Calculated properties

GeS2 in I-42d, No. 122, ruthenium dopant on a germanium site (Ru_Ge), 1-in-10 replacement; r2SCANh; calculated largest energy gap near the Fermi level 1.384 eV; calculated HOMO-LUMO gap 1.384 eV; vs measured: undoped GeS2 (amorphous): optical gap = 3.07 eV
Hf2STe3 in Pm, No. 6, phosphorus dopant on a tellurium site (P_Te) (site 2 of 3), 1-in-12 replacement; LDA (remark: doubtful: it includes the strain energy of another functional's geometry); energy of substitution 0.65 eV
Ta3Mo3C4 in P4mm, No. 99, neutral tantalum on the molybdenum site (Ta_Mo) (site 1 of 3), 40-atom cell, chemical potentials of the pure elements; SOGGA (remark: doubtful: it includes the strain energy of another functional's geometry); ΔEf -0.62 eV
GaAl2N3 in P31m, No. 157, neutral vacancy on the nitrogen sublattice (V_N) (next to 4 Al), 36-atom simulation cell; HLE17; calculated largest energy gap near the Fermi level 2.806 eV; calculated HOMO-LUMO gap 0.000 eV; vs measured: GaAl2N3 (alloy, P63mc): band gap = 4.87 eV (film, optical transmittance and reflectance)
BaSrCoWO6 in F-43m, No. 216; r²SCAN (remark: not the ground state); unit-cell parameter a 7.992 Å
Zn3V2O8 in Cmce, Ca substituting for V, 1 in 4; r²SCAN (remark: doubtful); energy of substitution 6.41 eV
BeCu2I4 in I-42m, Pt substituting for Cu, 1 in 10; PBEsol; cell spin magnetic moment 0.981 Bohr magnetons; largest atomic spin magnetic moment 0.394 Bohr magnetons
Ag7Cu3 in P4/mmm, No. 123; PBEsol; compression modulus 129 GPa
Pd3Bi2MnO8 in P-1, Pb substituting for Bi, 1 in 4; r²SCAN; energy of substitution -0.19 eV
TiFe2Co5(100) surface in I4/mmm, No. 139, thickness t = 5.8 Å; r²SCAN (remark: doubtful); surface energy per unit area 2.43 J/m^2
HfRh2Ga in P4/mmm, No. 123, neutral hafnium on the rhodium site (Hf_Rh), 32-atom cell, chemical potentials of the pure elements; r²SCAN; ΔEf 2.20 eV
SrCu2Se2(11-20) surface in P-3m1, No. 164, thickness t = 8.2 Å; r2SCAN+D3(BJ); surface energy per unit area 0.64 J/m^2